Computed values

crystal & space group & case & experiment & functional & remark & result \\
\hline
MgMnSe2 & P-4m2 & at 1 GPa & - & DFT (PBE) & - & length of lattice vector a 4.147 Å; c lattice constant 5.870 Å; density ρ 3.901 g/cm3; mean NN distance 2.525 Å; shortest Se–neighbor distance in the first coordination shell 2.510 Å; longest Se bond length in the first coordination shell 2.572 Å \\
BiInO$_{2}$Se & I4mm & - & - & DFT (PBE) & - & electronic DOS in a window of about ±0.2 eV centered on the Fermi energy 0.150 states/eV per atom \\
MgGeN2 & P3m1 & -0.5% biaxial strain in the (0001) plane & MgGeN2 (Pna21): band gap 4.28 eV (film, optical transmittance) & HSE06 hybrid DFT & - & calculated minimum vertical band gap 1.511 eV \\
HfMoC & P31m & - & - & PET-MAD-S 1.6 (machine-learned potential) & - & V/N 14.1 A^3/atom \\
1T-ZrS$_{2}$ & - & at the lattice parameters of ZrSe$_{2}$ & unstrained ZrS2 (1T trigonal, P-3m1): highest zone-centre phonon 334 cm⁻¹ (300 K, micro-Raman spectroscopy) & DFT-LDA & without LO-TO splitting & highest-frequency Γ mode without LO–TO splitting 310 cm^-1 \\
zinc-blende SnGe & - & - & - & DFT (PBE) & - & enthalpy of formation 0.03 eV/atom \\
GeSiO$_{4}$ & Cmmm & - & - & CHGNet 0.3.0 (machine-learned potential) & - & min. optical phonon freq. at Γ (imag. as negative) 158.1 cm^-1 \\
Sn$_{2}$GeSiO$_{8}$ & Pm & -0.75% biaxial strain parallel to (001) & - & DFT-LDA & - & calculated band gap 1.54 eV \\
SnMgSiGeN$_{4}$ & Cm & +1% biaxial strain parallel to (001) & - & mBJ & - & calculated band gap 1.99 eV \\
Si$_{7}$C & P3m1 & +0.8% uniaxial strain parallel to [11$\bar{2}$0] & - & rev-vdW-DF2 & doubtful: it includes the strain energy of another functional's geometry & E$_{strained}$ − E$_{unstrained}$ 0.568 meV per atom \\
Ca2Mg4PBi3 & P3m1 & - & - & HSE06 hybrid DFT & - & calculated minimum vertical band gap 1.051 eV \\
Sr2CoMnO5 & P4/mmm & +2.4% uniaxial strain along [001] & - & revPBE & - & V/N 13.1 A^3/atom \\
Cu3Ni & Pm-3m & - & - & DFT (PBE) & - & density ρ 8.885 g/cm3; mean NN distance 2.545 Å; length of lattice vector a 3.598 Å; average nearest-neighbor distance at the 12-coordinate Cu site 2.545 Å \\
Rh3Ge & Pm-3m & - & - & PET-OMat-S (machine-learned potential) & - & G$_{VRH}$ 77.49 GPa; VRH Young's modulus 206.9 GPa; C$_{11}$ 271.4 GPa; C$_{12}$ 177.7 GPa; C$_{44}$ 108.6 GPa; Voigt-Reuss-Hill Poisson ratio ν$_{VRH}$ 0.335 \\
GeTe & - & sheet, +3% biaxial strain in its plane & - & HSE06@PBE & - & IP 4.54 eV \\
Pb$_{6}$S$_{5}$Se & C2/m & - & - & DFT (PBEsol) & - & shortest S–neighbor distance in the first coordination shell 2.933 Å; longest S bond length in the first coordination shell 2.978 Å \\
CdPbSSe & R3m & - & - & DFT (PBEsol) & - & enthalpy of formation -0.42 eV/atom \\
TiWO$_{4}$ & Cmmm & at the lattice parameters of TiVO$_{4}$ & - & DFT (PBE) & - & mean NN distance 1.928 Å; average nearest-neighbor distance at the 6-coordinate W site 1.975 Å \\
HfSnSO & P3m1 & - & - & SCAN & - & V/N 18.7 A^3/atom \\
WMo & Pmmm & -3% biaxial strain parallel to (100) & - & DFT (PBEsol) & - & electronic DOS in a window of about ±0.2 eV centered on the Fermi energy 0.575 states/eV per atom; E$_{strained}$ − E$_{unstrained}$ 54.06 meV per atom; ⟨σ$_{∥}$⟩ (tension positive) -18.76 GPa \\
BaSe$_{3}$ & P$\bar{4}$2$_{1}$m & -1.5% uniaxial strain parallel to [100] & unstrained BaSe3 (P-421m): band gap 1.6 eV (powder, optical absorption edge) & HSE06 hybrid DFT & - & calculated band gap 1.71 eV \\
CuAsCl4 & C2/m & on the lattice of CuSbCl4 & - & DFT-LDA & doubtful: the gap is so narrow that the bands may be crossed or inverted & calculated band gap 0.08 eV \\
6H-SiC & - & - & hole mass 1 m_e (6H, single overall value) & DFT (PBEsol) & - & harmonic mean of the directional hole effective masses 0.624 m_e \\
BaSrTi2O6 & Fm-3m & +1.5% uniaxial strain along [111] & - & CHGNet 0.3.0 (machine-learned potential) & - & V/N 12.8 A^3/atom \\